With SCAN, we obtain for Heusler MnCo2Si ((110)-plane biaxial strain: +4.5%) a net spin moment of 1.26 μB/atom. Experimentally, unstrained MnCo2Si (full-Heusler, Fm-3m) has a saturation moment per atom of 1.27 μB (bulk).
Calculations on scheelite-type BaWO4 in I4_1/a ((001)-plane biaxial strain: -1%) with DSH yield a theoretical smallest valence-to-conduction band gap at the same k-point of 8.191 eV.
With PBEsol, we obtain for Zr8Pt2AgAu in I4/mmm ((100)-plane biaxial strain: -2.4%) a V/N of 19.6 Å³ per atom.
Calculations on CdHg2ZnTeS3 in Cm with PBEsol yield a heat of formation of -0.35 eV atom⁻¹.
Calculations on MgHf2Pd3 in P4/mmm with PET-OMat-S (machine-learned potential) yield a heat of formation of -0.68 eV atom⁻¹.
With r2SCAN, we obtain for Y5Co4Cu in P4/mmm a near-Fermi-level density of states (DOS, window half-width ≈ 0.2 eV) of 0.536 states/eV per atom, a spin polarization around the Fermi energy of 6.13 % and a highest spin magnetic moment among all atomic sites of 1.371 Bohr magnetons.
Calculations on CaCu2Ga3 in P6/mmm with r2SCAN yield a heat of formation of -0.35 eV atom⁻¹.
With PET-OMat-S (machine-learned potential), we obtain for AgAlO2 in Pna2_1 (uniaxial strain ∥ [001]: +3%) a V/N of 13.2 Å³ per atom. Experimentally, unstrained AgAlO2 (Pna21) has a volume of 12.73 Å³/atom (diffraction).